Calculated properties

compound; symmetry; case; method; remark; volume [Å³ per atom]; measured
gamma-Ca2SiO4; #62; -3% (001) biaxial strain; DFT (PBEsol); -; 13.1; unstrained Ca2SiO4 (Pnma): volume 13.72 Å³/atom (diffraction)
indium silver oxide (In3Ag5O4); #6; -; DFT (PBE); -; 18.8; -
HfGe3O8; C2/m; -; DFT (PBEsol); -; 10.2; -
zirconium oxide (ZrO2); #29; under uniaxial strain of +2.4% in the [100] direction; rigid-ion Morse (force field); -; 11.5; unstrained ZrO2 (Pca21): volume 11.28 Å³/atom (diffraction)
Heusler LiAg2Sn; -; -; DFT-LDA; -; 17.0; volume 17.90 Å³/atom (293 K, diffraction)
YF3; Pnma; +1.5% biaxial strain in the (001) plane; PET-OMAD-S (machine-learned potential); doubtful: it relaxed to a cell whose proportions differ from the given one's by over 8%; 11.9; unstrained YF3 (Pnma): volume 11.96 Å³/atom (diffraction)
ZrGeO4; #11; 6 GPa; DFT (r2SCAN); -; 10.9; ZrGeO4 (I41/a) at ambient pressure: volume 10.41 Å³/atom (diffraction)
SiGeN2O; #4; -; DFT (PBEsol); -; 12.9; -
Ti; #229; -; DFT (PBE); -; 17.3; volume 17.68 Å³/atom (298 K, diffraction)
yttrium indium nitride (YInN2); #141; -; DFT (PBE); -; 14.0; -
ZnSiO3; #12; -; rigid-ion Morse (force field); doubtful: it relaxed to a cell whose proportions differ from the given one's by over 8%; 10.8; ZnSiO3 (C2/c): volume 11.05 Å³/atom (diffraction)
ScV2N2Br; #187; under uniaxial strain of +3% in the [1-100] direction; DFT (PBEsol); -; 12.9; -